DFT results

Antimony incorporated on the bismuth sublattice (site 2 of 2) in beta-bismuth orthotantalate (sublattice concentration 1/4) was studied in DFT-LDA, where its calculated largest energy gap near the Fermi level equals 2.829 eV and its calculated occupied-unoccupied gap equals 2.829 eV. In experiments on undoped BiTaO4 (P-1), the band gap is 2.77 eV (powder, UV-visible diffuse reflectance). Within HSE06 hybrid DFT, hexagonal SrTa₄O₁₁ in P6₃22 is found to have a calculated largest energy gap near the Fermi level of 5.113 eV and a calculated occupied-unoccupied gap of 5.113 eV.